DFT results

tetragonal ordered AlP₀.₅Sb₀.₅ in P4̄m2, #115, ε_[001] = +1.5%, uniaxial by LAK => volume 26 Å³/atom
body-centered cubic vanadium, 6 GPa by EAM (force field) => volume 13 Å³/atom; vs experiment: V (Im-3m) at ambient pressure: volume 13.86 Å³/atom (diffraction)
body-centered cubic sodium, b.c.c. input cell by LDA => volume 33 Å³/atom; vs experiment: volume 37.71 Å³/atom (5 K, diffraction)
frankdicksonite (barium fluoride), ε_[001] = +2.4%, uniaxial by WC => volume 20 Å³/atom; vs experiment: unstrained BaF2 (Fm-3m): volume 19.86 Å³/atom (diffraction)
cubic K₂Pt in Fm3̄m, #225 by PBEsol => volume 35 Å³/atom
TiAg3 in I4/mmm by PBEsol => volume 16 Å³/atom
strontiofluorite (strontium fluoride) by PBE => volume 17 Å³/atom; vs experiment: volume 15.54 Å³/atom (diffraction)
defect chalcopyrite HgIn₂Te₄ in I4̄, #82 by PBEsol => volume 34 Å³/atom; vs experiment: volume 33.81 Å³/atom (diffraction)
wurtzite indium nitride in P6₃mc, #186, ε_[0001] = +1%, uniaxial by GFN1-xTB (tight binding) => volume 17 Å³/atom; vs experiment: unstrained InN (P63mc): volume 15.39 Å³/atom (diffraction)
antifluorite rubidium sulfide, ε_[001] = +2.25%, uniaxial by PBE+D4 => volume 40 Å³/atom; vs experiment: unstrained Rb2S (Fm-3m): volume 37.31 Å³/atom (diffraction)
alpha-germanium telluride by PBEsol => volume 26 Å³/atom; vs experiment: GeTe (Fm-3m): volume 27.27 Å³/atom (diffraction)
2H-CuInO2 in P63/mmc, at 2 GPa by LDA => volume 13 Å³/atom; vs experiment: CuInO2 (R-3m) at ambient pressure: volume 13.60 Å³/atom (diffraction)
rhombohedral C₂SiZr in R3m, #160 by PBEsol => volume 13 Å³/atom
zincblende Si₀.₅Ge₀.₅ by PBEsol => volume 21 Å³/atom
rhombohedral Ta₂W₃ in R3̄m, #166 by PBEsol => volume 16 Å³/atom
Nb in Im-3m by r2SCAN => volume 18 Å³/atom; vs experiment: volume 18.07 Å³/atom (diffraction)
rhombohedral Sr₂NBr (strontium nitride bromide) in R3̄m, #166 by PET-OMAD-S (machine-learned potential) => volume 24 Å³/atom; vs experiment: volume 24.37 Å³/atom (diffraction)
D022 vanadium trialuminide, biaxially strained by +1% in the (001) plane by r2SCAN => volume 15 Å³/atom
cassiterite (tin dioxide), biaxially strained by -0.75% in the (001) plane by PET-MAD-S 1.6 (machine-learned potential) => volume 12 Å³/atom; vs experiment: unstrained SnO2 (P42/mnm): volume 11.97 Å³/atom (diffraction)
BeO in Fm-3m by PBEsol => volume 6 Å³/atom; vs experiment: BeO (P63mc): volume 6.90 Å³/atom (diffraction)
zincblende indium phosphide in F4̄3m, #216, ε_[110] = +2.4%, uniaxial by PBE => volume 27 Å³/atom; vs experiment: unstrained InP (F-43m): volume 25.03 Å³/atom (diffraction)
bcc tantalum by PBE => volume 18 Å³/atom; vs experiment: volume 18.06 Å³/atom (diffraction)
antifluorite Rb2Se in Fm-3m by PBEsol => volume 42 Å³/atom; vs experiment: volume 42.97 Å³/atom (diffraction)
2H-SiC in P63mc, at 1.5 GPa by Vashishta (force field) => volume 10 Å³/atom; vs experiment: SiC (P63mc) at ambient pressure: volume 10.34 Å³/atom (diffraction)